First-principles data

| compound | symmetry | case | functional | remark | top optical phonon [cm⁻¹] | lab value |
|---|---|---|---|---|---|---|
| B2 ruthenium aluminide | Pm-3m, #221 | - | PBEsol | without LO-TO splitting | 323 | - |
| TaSiC2 | R3m | - | r2SCAN | without LO-TO splitting | 730 | - |
| CdZnSeTe | P3m1, #156 | - | PBEsol | without LO-TO splitting | 184 | - |
| hcp Mg | P63/mmc | +0.5% biaxial strain in the (0001) plane | EAM (force field) | without LO-TO splitting | 255 | unstrained Mg (hcp, P63/mmc): highest zone-centre phonon = 7.23 THz, or 241 cm⁻¹ (290 K, Γ3+ mode, from force-constant fit to measured phonon data) |
| cubic lanthanum dihydride | - | under biaxial strain of +0.5% in the (001) plane | PBE | without LO-TO splitting | 932 | - |
| antifluorite disodium sulfide | - | pressurized to 8 GPa | PBEsol | without LO-TO splitting | 288 | - |
| hcp Sc | P63/mmc | - | PET-OMAD-S (machine-learned potential) | without LO-TO splitting | 194 | highest zone-centre phonon = 230.5 cm⁻¹ (inelastic neutron scattering) |
| Cs2TiCl6 | Fm-3m | -0.8% biaxial strain in the (001) plane | PBEsol | without LO-TO splitting | 327 | - |
| ZnGeN2 | R-3m | - | PBE | without LO-TO splitting | 596 | ZnGeN2 (Pna21): highest zone-centre phonon = 785.9 cm⁻¹ (single crystal, polarized micro-Raman) |
| rocksalt magnesium sulphide | Fm-3m, #225 | - | LDA | without LO-TO splitting | 252 | highest zone-centre phonon = 240 cm⁻¹ (infrared spectroscopy) |
| Rb2PtS2 | Immm, #71 | - | PBEsol | without LO-TO splitting | 349 | - |
| CdZn2SeTe2 | I-4m2, #119 | - | PBEsol | without LO-TO splitting | 195 | - |
| Ta3TiC4 | P4/mmm, #123 | - | PET-OMAD-S (machine-learned potential) | without LO-TO splitting | 720 | - |
| FeB-type titanium monoboride | - | - | PET-OMAD-S (machine-learned potential) | without LO-TO splitting | 756 | - |
| NbW3 | Pm-3m, #221 | - | PBE | without LO-TO splitting | 221 | - |
| potarite (PdHg) | P4/mmm, #123 | - | PBEsol | without LO-TO splitting | 167 | - |
| w-boron nitride | P63mc, #186 | under biaxial strain of +2% in the (10-10) plane | revPBE+D3(BJ) | without LO-TO splitting | 1110 | unstrained BN (hexagonal layered (h-BN), P63/mmc): highest zone-centre phonon = 1365 cm⁻¹ (powder, Raman spectroscopy) |
| AgAuSn2 | P-3m1, #164 | - | r2SCAN | without LO-TO splitting | 162 | - |
| HfZr2C3 | I4/mmm, #139 | - | PET-OMAD-S (machine-learned potential) | without LO-TO splitting | 598 | - |
| Pt2CuAl | P4/mmm, #123 | - | MACE-MPA-0 (machine-learned potential) | without LO-TO splitting | 249 | - |
| ordered InP0.75Sb0.25 | P-43m, #215 | - | PBEsol | without LO-TO splitting | 296 | - |
| FeAs2 | Pnnm | - | PBEsol | without LO-TO splitting | 342 | - |
| nickel monoaluminide (NiAl) | P4/mmm, #123 | cell parameters taken from NiCu | PET-OMat-S (machine-learned potential) | without LO-TO splitting | 344 | - |
| TaMoC2 | P-3m1, #164 | - | PET-OMAD-S (machine-learned potential) | without LO-TO splitting | 684 | - |
| ordered Hf0.5Zr0.5B | P4/mmm, #123 | - | PBEsol | without LO-TO splitting | 557 | - |
| NaYS2 | R-3m | - | PBEsol | without LO-TO splitting | 272 | highest zone-centre phonon = 279 cm⁻¹ (powder, Raman) |
| TaNbB2 | P-6m2 | - | PET-MAD-S 1.6 (machine-learned potential) | without LO-TO splitting | 586 | - |
| SrCdGe | P-6m2, #187 | - | PBE | without LO-TO splitting | 180 | - |
| HfSnSe4 | I-4, #82 | - | PBEsol | without LO-TO splitting | 236 | - |
| potassium azide (KN3) | R-3m, #166 | - | PBEsol | without LO-TO splitting | 2205 | KN3 (I4/mcm): highest zone-centre phonon = 2030 cm⁻¹ (powder, IR spectroscopy) |
| GaB2N2P | I-4m2, #119 | - | LDA | without LO-TO splitting | 941 | - |
| NbVRuC | P-6m2 | - | PET-MAD-S 1.6 (machine-learned potential) | without LO-TO splitting | 635 | - |